Calculated properties

Within r2SCAN+D4, NbO₂Br [#40] is found to have a cell volume per atom of 18 Å³/atom. InCrF₄ [#123] was studied in DFT (r2SCAN), where its VB1–VB2 splitting at the VBM equals 0.31 eV, its minimum interband spacing to the next-higher band over near-edge electron states equals 0.75 eV and its minimum splitting between the top two valence bands near the VBM equals 0.01 eV. InSiHS [Pmn21] was studied in r2SCAN+rVV10, where its VB1–VB2 splitting at the VBM equals 0.72 eV, its minimum interband spacing to the next-higher band over near-edge electron states equals 0.14 eV, its minimum splitting between the top two valence bands near the VBM equals 0.59 eV, its magnitude of the exchange splitting of the conduction band edge equals 0.00 eV, its abs(E_v↑ − E_v↓) equals 0.00 eV and its mean in-plane effective mass of holes m_h* equals 0.25 m0. Within r2SCAN+rVV10, CaTaO₂N [#19] is found to have an ε(0) of 76. C15 MgZn₂ [#227] was studied in PBEsol, harmonic, where its minimum PBEsol ω_opt at Γ (< 0 if imaginary) equals 81 cm^-1, its PBEsol wavenumber of the highest mode at q = 0 with no LO-TO correction equals 277 cm^-1, its lowest cell-doubling zone-boundary phonon frequency from PBEsol (imaginary frequencies given as negative) equals 68 cm^-1, its largest imaginary phonon frequency from PBEsol (shown as negative, 0 if none) equals 0 cm^-1, its ω_max (PBEsol phonons) equals 277 cm^-1 and its PBEsol mean phonon frequency ⟨ω⟩ equals 152 cm^-1. In experiments on HgAs2O6 (P-31m), the volume is 11.28 Å³/atom (293 K, diffraction). Within r2SCAN+rVV10, HgAs₂O₆ [#193] is found to have a cell volume per atom of 11 Å³/atom. Within DFT (r2SCAN), Ti₂SnSb₃ [#42] is found to have a cell volume per atom of 22 Å³/atom. Rb₃Au₄ [#230] was studied in DFT (r2SCAN), where its mass density equals 7.53 g/cm³, its signed distance to the hull of all other phases (positive above) equals 83 meV per atom, its atomization energy per atom equals 2.53 eV/atom and its Fermi-level density of states equals 0.27 per eV per atom. Within DFT (r2SCAN), AgScS₂ [#109] is found to have a magnetic moment per atom of 0.0 μ_B/atom. RhAsO₄ [#109] was studied in DFT (r2SCAN), where its cell volume per atom equals 10 Å³/atom. HfZrAs [I4/mmm] was studied in DFT (r2SCAN), where its cell volume per atom equals 19 Å³/atom. A (0001) slab of KLa₄Ti₃NbO₁₅ [#147] was studied in DFT (r2SCAN), where its VBM depth below vacuum equals 5.5 eV. YSeCl [#59] was studied in r2SCAN+D4, where its mass density equals 3.89 g/cm³ and its signed distance to the hull of all other phases (positive above) equals -1 meV per atom. Cu₂HgI₄ [#82] was studied in hybrid DFT (HSE06), where its formation energy from the elements equals -0.4 eV/atom. BaBeAlI₇ [#1] was studied in r2SCAN+rVV10, where its ε(0) equals 6. Within DFT (r2SCAN), BaMo2N4 [I-4] is found to have a spectral width of the hyperbolic region of 0.00 eV, a C*_ab of 17, a L* value of 47, a color coordinate a* of 14, a b* of -10 and a minimum plasma frequency over polarization directions of 2.85 eV. NiCuBe₂ [#123] was studied in DFT (r2SCAN), where its formation energy from the elements equals -0.3 eV/atom. Ca₂Tl₅Bi [#139] was studied in DFT (r2SCAN), where its solar absorptance of a flat surface equals 21 %, its Q_LSP (−ε′/ε″) at 532 nm equals 1.49, its optical reflectance for 532 nm light equals 76 %, its visible light transmittance of a film 10 nm thick equals 30 %, its reflectivity difference ΔR between polarisations at λ = 532 nm equals 2 points and its second-highest principal plasma energy divided by the highest equals 1. Within DFT (r2SCAN), Lu3NiZn3Ge2 [P-62m] is found to have a line resistivity at 8 nm linewidth and 300 K (square cross-section, r2SCAN) of 60.5 uOhm cm. Within DFT (r2SCAN), Li₃AgH [#123] is found to have a magnetic moment per atom of 0.0 μ_B/atom. Within r2SCAN+rVV10, CaN2 [I4/mmm] is found to have a degree of current spin polarization (negative when minority-spin dominated) of 0.0 %, an rms group velocity of electrons at the Fermi energy of 6.09 10⁵ m/s, a min. plasma freq. over all directions of 4.70 eV, a ρλ product of 9.8 10⁻¹⁶ Ω m², a resistivity × electron MFP, best axis of 6.5 10⁻¹⁶ Ω m² and a resistivity × electron MFP, worst axis of 13.2 10⁻¹⁶ Ω m². Li2Mo3S4 [R-3] was studied in B3LYP, where its calculated E_g^dir equals 2.75 eV and its mass density equals 4.60 g/cm³. Within DFT (r2SCAN), TiZnAl₂ [#119] (remark: the magnetic order is undecided) is found to have a magnetic moment per atom of 0.0 μ_B/atom. Sn₂GeBr₆ [#166] was studied in r2SCAN+rVV10, where its cell volume per atom equals 32 Å³/atom. Cs₄(N₃)₃Br [#204] was studied in DFT-PBEsol, where its mass density equals 3.73 g/cm³. Measurements on Cs3AlF6 (Fm-3m) find a volume of 20.26 Å³/atom (diffraction). Within hybrid DFT (HSE06), Cs₃AlF₆ [#225] is found to have a cell volume per atom of 20 Å³/atom. Within DFT (r2SCAN), CsBiMo₂O₈ [#49] is found to have an electron effective mass m* of 1.30 m0. Al₃PS₃ [#6] was studied in optB86b-vdW, where its formation energy from the elements equals -1.0 eV/atom. Sc₂GaO₃(BO₃) [#12] (temperature: 300) was studied in DFT (r2SCAN), where its four-phonon contribution to the total scattering rate of heat-carrying phonons at 300 K (BTE, r2SCAN) equals 8 % and its κ-weighted median phonon MFP (r2SCAN, BTE, 300 K) equals 32.4 nm. MgPd₆PbB [#216] was studied in a learned potential, at 300 K with vibrations, on a structure that the potential relaxed and DFT didn't, where its finite-temperature volume V at 300 K (MLIP, vibrations included) equals 14.98 Å³/atom. Within hybrid DFT (HSE06), Ag₃AsO₄ [#218] is found to have a magnetic moment per atom of 0.0 μ_B/atom. Within at 532 nm, r2SCAN carried to HSE06's gap by Miller's rule, LiBF₄ [#82] (wavelength: 532) is found to have a maximum phase-matched d_eff at 532 nm of 0.00 pm/V, a NLO FOM d²/n³ (phase-matched, 532 nm) of 0.00 pm²/V², an orientationally averaged second-order non-linear coefficient d for a 532 nm pump of 0.08 pm/V and a maximum second-order NLO coefficient d with the second harmonic co-polarized with the 532 nm pump of 0.11 pm/V.